First-principles data

crystal  space group  case  theory  result  experiment
As  P-3m1, trigonal  two-dimensional structure, 4 ML  r²SCAN+D3(BJ)  conduction band minimum below the vacuum level 4.31 eV  -
KVCl6 (potassium vanadium chloride)  F-43m, cubic  (110) surface, 13.6 Å thick layer  DFT-LDA  conduction band minimum below the vacuum level 6.48 eV  -
Al3B5N5P3  P1  neutral P-on-Al antisite (site 3 of 3), 32-atom cell  HSE06+D3  mean outward NN displacement Δr around the defect 0.182 angstrom; greatest distance moved by any host atom 0.477 angstrom  -
orthorhombic CdSnO3(100) surface  -  5.6 Å thick layer  HSE06 hybrid DFT  computed smallest direct gap 2.505 eV  bulk CdSnO3 (Pnma): band gap = 3.0 eV (powder)
CsAuTeSe2(001) surface  C2/c, monoclinic  10.9 Å thick layer  PBEsol+D3  conduction band minimum below the vacuum level 3.34 eV  -
intermetallic Co5Ga6(001) surface  Immm, orthorhombic  12.0 Å thick layer  MACE-MPA-0 (machine-learned potential)  specific surface energy 1.46 J/m^2  -
GeSi2  P-3m1, trigonal  -  HSE06 hybrid DFT  computed largest Eg near the Fermi energy 0.767 eV; computed energy gap between occupied and unoccupied states 0.767 eV  -
IrNiO4 (iridium nickel oxide)  P2/c, monoclinic  (001) surface, 10.0 Å thick layer  r2SCAN meta-GGA  work function Φ 6.13 eV  -
CuInAl4O8 (copper indium aluminum oxide)  F-43m, cubic  neutral Cu on the Al site, 56-atom cell, chemical potentials of the pure elements  r²SCAN+D3(BJ)  E_form 5.23 eV  -
Hf3TiSe8  R-3m  sheet, 1 layer  r²SCAN+D3(BJ)  ionization energy 5.75 eV  -
intermetallic AgAl(001) surface  Fd-3m, cubic  4.0 Å thick layer  EAM (force field)  specific surface energy 1.06 J/m^2  -
Hf2ZrSe4Te2  Cm, monoclinic  -  r²SCAN+D3(BJ)  average volume per atom 27.3 Å3/atom  -